When tetragonal LaNdB8C4 in I4/mmm, tetragonal is calculated with DFT-LDA (remark: not the ground state), the volume is 9.0 Å³/atom. We ran PBE+D3 on rhombohedral Li2Sn2C3 in R3m, rhombohedral (at 6 GPa) and found that its electronic DOS in a window of about ±0.2 eV centered on the Fermi energy is 0.318 states/eV per atom. When monoclinic Hf2CrN3 in C2/c, monoclinic is calculated with r2SCAN meta-GGA, the total magnetic moment per atom is 0.44 μ_B/atom. When CuAu-ordered In0.5Ga0.5P in P-4m2, tetragonal (+2% biaxial strain in the (001) plane, other dimensions held) is calculated with revPBE, the calculated E_g is 0.63 eV. Experimentally, unstrained In0.5Ga0.5P (alloy, F-43m) has a band gap of 1.9 eV (295 K). When W2TeO9 in Imma (Imma order with 44% unlike pairs) is calculated with DFT-LDA (remark: doubtful: it includes the strain energy of another functional's geometry), the formation energy is -1.95 eV per atom. When tetragonal Ga2AlAs3 in I-4m2, tetragonal is calculated with GW (G0W0@PBE), the calculated E_g is 1.71 eV. We ran GGA-PBEsol on Zr3TiO8 in P-43m and found that its low-frequency dielectric constant is 31.1. We ran GFN1-xTB (tight binding) on beta-trisilicon tetranitride and found that its volume is 11.3 Å³/atom. Experiment gives it a volume of 10.39 Å³/atom (200 K, diffraction). When orthorhombic Ag3Cu3Sn2 in Pmm2, orthorhombic (-2% biaxial strain in the (001) plane) is calculated with r2SCAN meta-GGA, the electronic DOS in a window of about ±0.2 eV centered on the Fermi energy is 0.267 states/eV per atom and the average in-plane stress (tensile positive) is -2.228 GPa. When HfSiC2 in P63mc is calculated with GGA-PBEsol (remark: doubtful), the formation energy is -0.06 eV per atom. When monoclinic InVAs2I2 in Cm, monoclinic is calculated with PBE+D3(BJ), the volume is 27.6 Å³/atom. When a sheet of Ga6Te3SeS2 is calculated with r2SCAN meta-GGA (remark: doubtful), the IP is 5.66 eV. When NbMoSe3Te in P3m1 is calculated with DFT-LDA (remark: doubtful: it includes the strain energy of another functional's geometry), the formation energy is -0.69 eV per atom. When monoclinic SnGe4SeTe4 in Cm, monoclinic (-2% biaxial strain in the (010) plane) is calculated with GGA-PBEsol, the energy relative to the unstrained structure is 6.998 meV per atom and the average in-plane stress (tensile positive) is -2.206 GPa. We ran PET-OMat-S+D3(BJ) (machine-learned potential) on trigonal ordered GaTe0.5Se0.5 in P3m1, trigonal (+0.8% biaxial strain in the (0001) plane) and found that its volume is 27.4 Å³/atom. We ran r2SCAN meta-GGA on monoclinic ordered Hf0.5Ti0.5 in Cm, monoclinic and found that its electronic DOS in a window of about ±0.2 eV centered on the Fermi energy is 0.878 states/eV per atom. We ran HSE06@PBE on rock-salt NaCl in Fm-3m and found that its calculated E_g^dir is 6.492 eV. Measurements on it find a band gap of 9.0 eV (approximate value). We ran PET-OMat-S (machine-learned potential) on orthorhombic MnFePt3Ni3 in Pmm2, orthorhombic and found that its isotropic shear modulus μ (Hill approximation) is 92.60 GPa and its E_VRH is 227.3 GPa. We ran GGA-PBE on orthorhombic ordered Ge0.25Si0.75O2 in Immm, orthorhombic (+2.25% biaxial strain in the (001) plane) and found that its energy relative to the unstrained structure is 18.79 meV per atom and its average in-plane stress (tensile positive) is 14.98 GPa. When hexagonal CoCu in P-6m2, hexagonal (-1.6% uniaxial strain along [11-20]) is calculated with GGA-PBEsol, the electronic DOS in a window of about ±0.2 eV centered on the Fermi energy is 1.025 states/eV per atom, the Fermi velocity averaged over the Fermi surface is 3.151 10⁵ m/s, the spin polarization near the Fermi level is -67.81 %, the maximum spin magnetic moment on a single atom is 1.684 Bohr magnetons and the energy relative to the unstrained structure is 2.521 meV per atom. When rhombohedral TiSi2N4 in R3m, rhombohedral is calculated with HSE06 hybrid DFT, the calculated E_g^dir is 2.921 eV. We ran GGA-PBE on trigonal ordered Hf0.5Ti0.5Fe2 in P-3m1, trigonal and found that its maximum spin magnetic moment on a single atom is 1.800 Bohr magnetons. We ran GGA-PBEsol on 4H-germanium carbide (+1% biaxial strain in the (0001) plane) and found that its electron band mass is 0.35 m_0. When trigonal InGa3TeSe3 in P3m1, trigonal is calculated with PBE+D3(BJ), the formation energy is -0.45 eV per atom. When tetragonal MgLa2GeO6 in P4/mmm, tetragonal is calculated with MACE-MPA-0 (machine-learned potential), the volume is 11.9 Å³/atom. We ran optB88-vdW on karrooite (magnesium dititanate) (remark: doubtful) and found that its electron band mass is 1.75 m_0. When tetragonal SrPbTi2O6 in I-42m, tetragonal (-1% biaxial strain in the (001) plane) is calculated with GGA-PBE, the calculated E_g^dir is 1.955 eV. We ran HSE06@PBE on orthorhombic AlB2N3 in Cmc21, orthorhombic and found that its calculated E_g is 5.82 eV. When TiO in P63/mmc is calculated with r2SCAN meta-GGA (remark: doubtful: it includes the strain energy of another functional's geometry), the formation energy is -2.70 eV per atom. Experimentally, TiO (α) has a formation enthalpy of -542.66 kJ/mol (298 K). We ran rSCAN on rhombohedral Sc3InAlN5 in R3m, rhombohedral (+3.6% biaxial strain in the (0001) plane) and found that its calculated E_g^dir is 2.333 eV. When monoclinic PdNiGeSi in Pm, monoclinic (+2.4% uniaxial strain along [100], other dimensions held) is calculated with GGA-PBEsol, the electronic DOS in a window of about ±0.2 eV centered on the Fermi energy is 0.304 states/eV per atom. We ran GGA-PBE on orthorhombic Cs2TaNbO6 in Pmm2, orthorhombic and found that its formation energy is -2.54 eV per atom.